| compound | measured | theory | atomic volume [Å³/atom] |
|---|---|---|---|
| yuanjiangite (AuSn) | volume = 22.35 Å³/atom (diffraction) | r²SCAN+D3 | 22.6 |